Computed values

Mo2IrB3 [Cmcm, No. 63] by r2SCAN+rVV10 -> bulk modulus K 328 GPa
AgCuIn2S4 [I-4] by r2SCAN -> bulk modulus K 66 GPa
Ag2MgTe2 [P-3m1, No. 164] by r2SCAN+rVV10 -> bulk modulus K 56 GPa
HfOSe [P2_13, No. 198] by r2SCAN -> bulk modulus K 141 GPa
BeB2 [P6_3mc, No. 186] by r2SCAN -> bulk modulus K 171 GPa; vs measured: BeB2 (P6/mmm): bulk modulus = 163 GPa (ceramic, contains a small amount of Be2B, sample density 2.25 g/cm3)
Zn4Al2Te5 [I41/amd] by r2SCAN+rVV10 -> bulk modulus K 50 GPa
Pt2SiS2 [Pbcn] by r2SCAN -> bulk modulus K 134 GPa
Sb2Se2S [P6_3mc, No. 186] by r2SCAN+rVV10 -> bulk modulus K 36 GPa
OsPtBeSi [P2_1, No. 4] by r2SCAN -> bulk modulus K 238 GPa
Sc2Tc3Si [P6_3/mmc, No. 194] by r2SCAN -> bulk modulus K 184 GPa
ZrB [R-3m] by r2SCAN -> bulk modulus K 157 GPa
BeSiSb2 [I-42d, No. 122] by r2SCAN -> bulk modulus K 62 GPa
Al3CrO6 [R3, No. 146] by r2SCAN+U -> bulk modulus K 250 GPa
Li3CaHf8Zr4N16 [I4/mmm, No. 139] by r2SCAN -> bulk modulus K 246 GPa
GaTaMoO6 [P4_2nm, No. 102] by r2SCAN -> bulk modulus K 253 GPa
Ni2B [I4/mcm, No. 140] by r2SCAN -> bulk modulus K 277 GPa; vs measured: bulk modulus = 236.8 GPa (powder, high-pressure X-ray diffraction)